Crystal & Space group & System & Functional & Remark & Volume per atom [Å^3/atom] & experimental value \\
\hline
GeSb2S4 & I-4m2 & - & rVV10 & - & 24.2 & - \\
CaCNSb & R3m & - & DFT-PBEsol & - & 22.7 & - \\
Ge2Si & P3m1 & +1.5% biaxial strain in the (0001) plane & SevenNet-l3i5 (machine-learned potential) & - & 22.9 & - \\
BaCaTiNbO6 & P4mm & at 5 GPa & DFT-PBE & - & 12.7 & - \\
KSrZrNbO6 & P4/nmm & +0.75% biaxial strain in the (001) plane & DFT-PBEsol & - & 13.6 & - \\
InGa4AlP6 & R3 & - & GFN1-xTB (tight binding) & - & 22.7 & - \\
ordered WS1.5Se0.5 & P3m1 & at 3 GPa & DFT (LDA) & - & 16.8 & - \\
Ge3Si & P3m1 & - & DFT (LDA) & - & 21.8 & - \\
MnFe3 & C2/m & - & MACE-MPA-0 (machine-learned potential) & doubtful & 10.6 & - \\
ordered Sn0.375Si0.125Ge0.5 & P3m1 & - & DFT-PBEsol & - & 26.6 & - \\
Sc4YN5 & I4/mmm & -1% uniaxial strain along [001] & PET-OMat-S (machine-learned potential) & - & 12.2 & - \\
Sn2F3I & Cmcm & +1% uniaxial strain along [100] & DFT (LDA) & - & 20.9 & unstrained Sn2F3I (Cmcm): volume = 22.97 Å³/atom (diffraction) \\
In4C2Ge & R3m & - & DFT (LDA) & - & 19.6 & - \\
NiCr2Se4 & Fd-3m & +1.5% uniaxial strain along [001] & MACE-MPA-0 (machine-learned potential) & - & 19.5 & - \\
Ge2Sb2Te5 & Cm & +1.2% biaxial strain in the (100) plane & DFT-PBEsol & - & 30.3 & - \\
NbMoS2Se2 & P3m1 & - & PBE+D3(BJ) & - & 19.1 & - \\
In3Mn2CoO9 & Cmc21 & - & PBE+U & - & 11.9 & - \\
Hf3Pt & P63/mmc & at 10 GPa & DFT-PBEsol & - & 18.0 & - \\
TiNiSi2 & P4/mmm & -2% biaxial strain in the (001) plane & DFT-PBE & - & 12.6 & - \\
RbGaF4 & I-4m2 & - & revPBE & - & 20.8 & - \\
Hf3SnS8 & P-3m1 & +3% biaxial strain in the (0001) plane & SevenNet-l3i5+D3(BJ) (machine-learned potential) & - & 22.6 & - \\
Si2CGe & Pmn21 & +0.75% biaxial strain in the (001) plane & PET-MAD-S 1.6 (machine-learned potential) & - & 15.0 & - \\
HfZrO3Se & Pmm2 & - & DFT-PBEsol & - & 15.6 & - \\
LaRu2P2 & I4/mmm & -1.2% biaxial strain in the (110) plane & WC & - & 16.9 & - \\